Calculated properties

hybrid DFT (HSE06) gives a neutral Ta vacancy in BaTa2O6 in P4/mmm (36-atom cell) (remark: doubtful) a M_tot per cell of 0.500 μ_B and a maximum site-projected spin moment of 1.455 μ_B.

r²SCAN+rVV10 predicts that the neutral H_i defect in Nb3Ru intermetallic in Fm-3m (32-atom simulation cell) has a density of states N(E) averaged over approximately EF ± 0.4 eV of 0.539 states/eV per atom.

DFT (r2SCAN) gives the Zn_Al defect (site 1 of 3) in gallium aluminum nitride Ga2Al3N5 in R3m (1/21 substitution) (remark: doubtful: the moment doesn't fit the electron count, so bands are partly filled on this k-mesh) a calculated max. energy gap near EF of 3.263 eV and a calculated HOMO-LUMO energy gap ΔEHL of 0.000 eV. When Ga2Al3N5 (alloy, P63mc) is measured, the band gap is 5.0 eV (film, 10 K, band-edge photoluminescence peak).

hybrid DFT (HSE06) predicts that the P_N defect (next to 5 Sc and 1 Ti) in scandium titanium nitride Sc2TiN3 in I4/mmm (1/15 substitution) has a substitutional energy of 3.91 eV.

HISS gives the neutral V_Te defect (site 3 of 7) in cadmium mercury zinc telluride Cd2Hg3Zn2Te7 in Cm (42-atom simulation cell) a calculated max. energy gap near EF of 0.862 eV and a calculated HOMO-LUMO energy gap ΔEHL of 0.862 eV.

DFT (r2SCAN) predicts that the neutral V_Ag defect in Mg2AgGeTe4 in I-42m (32-atom simulation cell) has an average outward displacement of the defect's nearest neighbors of -0.143 Å and a maximum atomic displacement in the host lattice of 0.236 Å.

LAK predicts that the chromium molybdenum carbide CrMoC in Ima2 (remark: doubtful: it includes the strain energy of another functional's geometry) has a ΔE_mix vs. I4/mcm Cr2C and I4/mcm Mo2C of 67.15 meV atom⁻¹.

hybrid DFT (HSE06) gives the neutral V_Ag defect in MoPt2Ag intermetallic in P4/mmm (32-atom supercell, elemental reference states) (remark: doubtful: it includes the strain energy of another functional's geometry) a defect formation energy of 1.30 eV.

DFT (LDA) gives BaSrNiPtPb6 in Amm2 a volume of 27.3 Å³ per atom.

DFT (r2SCAN) gives ScAuGa in P31m a unit-cell edge length a of 7.291 Å and a c-axis lattice parameter of 3.557 Å.

r²SCAN+SOC gives Cs2CaZn2Se2S2 in C2/m a calculated Eg of 2.54 eV.

r²SCAN+D3(BJ) gives a two-dimensional crystal of platinum vanadium selenide PtV2Se6 in C2/m (1L nanosheet) a density of states N(E) averaged over approximately EF ± 0.2 eV of 0.276 states/eV per atom, a spin polarization near the Fermi level of 50.22 % and a maximum site-projected spin moment of 1.356 μ_B.

TASK predicts that the S_O defect (site 5 of 8) in magnesium cadmium zinc oxide MgCdZn6O8 in Pm (1/16 substitution) has a calculated max. energy gap near EF of 2.110 eV and a calculated HOMO-LUMO energy gap ΔEHL of 2.110 eV.

hybrid DFT (HSE06) gives Pt substituting for Ir in Sr5Ir3O12 in P-62m (1 in 6) a density of states N(E) averaged over approximately EF ± 0.4 eV of 0.216 states/eV per atom.

DFT (r2SCAN) gives the tantalum carbide Ta2C in P-31m a density of states N(E) averaged over approximately EF ± 0.2 eV of 0.329 states/eV per atom.

MS1 predicts that the (110) surface plane of Mg2RhAu intermetallic in Fm-3m (film 6.7 angstroms in thickness) has a calculated Eg of 0.00 eV.